SevenNet-l3i5 (machine-learned potential) run on Rh3NiGa2 in P2/m, with the lattice vectors of Rh3PtGa2 (remark: without LO-TO splitting) finished: highest phonon wavenumber at q = 0 (without LO–TO splitting) = 214 1/cm
PET-OMat-S (machine-learned potential) run on Zn2STe in R3m, +5.4% shear strain between [0001] and [1-100] (remark: without LO-TO splitting) finished: highest phonon wavenumber at q = 0 (without LO–TO splitting) = 306 1/cm
r2SCAN run on NbMoW10 in P-1 (remark: without LO-TO splitting) finished: highest phonon wavenumber at q = 0 (without LO–TO splitting) = 272 1/cm
LDA run on CrB-type calcium monosilicide (remark: without LO-TO splitting) finished: highest phonon wavenumber at q = 0 (without LO–TO splitting) = 389 1/cm [experiment: CaSi (Cmcm): highest zone-centre phonon 355.9 cm⁻¹ (film, micro-Raman at room temperature)]
r2SCAN run on SrLaPd2Sb2 in P-3m1 (remark: without LO-TO splitting) finished: highest phonon wavenumber at q = 0 (without LO–TO splitting) = 191 1/cm
PBEsol run on PbCl2 (plumbous chloride) in P21/m (remark: without LO-TO splitting) finished: highest phonon wavenumber at q = 0 (without LO–TO splitting) = 191 1/cm
PBEsol run on ScAgTe2 in P-3m1 (remark: without LO-TO splitting) finished: highest phonon wavenumber at q = 0 (without LO–TO splitting) = 225 1/cm
GFN1-xTB (tight binding) run on Al4NAs2P in P3m1 (remark: without LO-TO splitting) finished: highest phonon wavenumber at q = 0 (without LO–TO splitting) = 567 1/cm
SevenNet-l3i5 (machine-learned potential) run on Mo2Si3C5 in R3m, -1.5% uniaxial strain along [0001] (remark: without LO-TO splitting) finished: highest phonon wavenumber at q = 0 (without LO–TO splitting) = 920 1/cm
MACE-MPA-0 (machine-learned potential) run on SrPdAuSi2 in I-4m2, [110] axis strained by +2.4%, remaining dimensions unchanged (remark: without LO-TO splitting) finished: highest phonon wavenumber at q = 0 (without LO–TO splitting) = 297 1/cm
PBEsol run on Pd2CuAl3 in P4/mmm (remark: without LO-TO splitting) finished: highest phonon wavenumber at q = 0 (without LO–TO splitting) = 328 1/cm
PET-OMat-S (machine-learned potential) run on Mo5RuCuAl in Pmm2 (remark: without LO-TO splitting) finished: highest phonon wavenumber at q = 0 (without LO–TO splitting) = 359 1/cm
PBEsol run on MgHfIrRh in F-43m (remark: without LO-TO splitting) finished: highest phonon wavenumber at q = 0 (without LO–TO splitting) = 306 1/cm
r2SCAN run on CdCoNiPb in F-43m (remark: without LO-TO splitting) finished: highest phonon wavenumber at q = 0 (without LO–TO splitting) = 161 1/cm
PBEsol run on Ca2ZnF6 in P-3m1 (remark: without LO-TO splitting) finished: highest phonon wavenumber at q = 0 (without LO–TO splitting) = 496 1/cm
PBEsol run on ordered Hg0.25Zn0.75S in Cm (remark: without LO-TO splitting) finished: highest phonon wavenumber at q = 0 (without LO–TO splitting) = 331 1/cm
HSE06 run on Y2Ni2GeSi in P-6m2 (remark: without LO-TO splitting) finished: highest phonon wavenumber at q = 0 (without LO–TO splitting) = 304 1/cm
PBEsol run on LaCo2B2 in I4/mmm, -3% (001) biaxial strain (remark: without LO-TO splitting) finished: highest phonon wavenumber at q = 0 (without LO–TO splitting) = 640 1/cm
PET-MAD-S 1.6+D3(BJ) (machine-learned potential) run on Ba2ZnSeO6 in Fm-3m (remark: without LO-TO splitting) finished: highest phonon wavenumber at q = 0 (without LO–TO splitting) = 625 1/cm
r2SCAN run on Ta5V in P4/mmm (remark: without LO-TO splitting) finished: highest phonon wavenumber at q = 0 (without LO–TO splitting) = 210 1/cm
r2SCAN run on MnCo3Ga4 in P4/mmm (remark: doubtful: the cells may be in different spin or electronic states, so their differences needn't come from the stated change; without LO-TO splitting) finished: highest phonon wavenumber at q = 0 (without LO–TO splitting) = 253 1/cm
PBEsol run on Mg2GeO4 (magnesium orthogermanate) in Fd-3m (remark: without LO-TO splitting) finished: highest phonon wavenumber at q = 0 (without LO–TO splitting) = 743 1/cm [experiment: highest zone-centre phonon 777 cm⁻¹ (powder, Raman)]
PBEsol run on NaSr2LaTe4 in P2/m (remark: without LO-TO splitting) finished: highest phonon wavenumber at q = 0 (without LO–TO splitting) = 157 1/cm
r2SCAN run on KBaSeCl in P4/mmm (remark: without LO-TO splitting) finished: highest phonon wavenumber at q = 0 (without LO–TO splitting) = 157 1/cm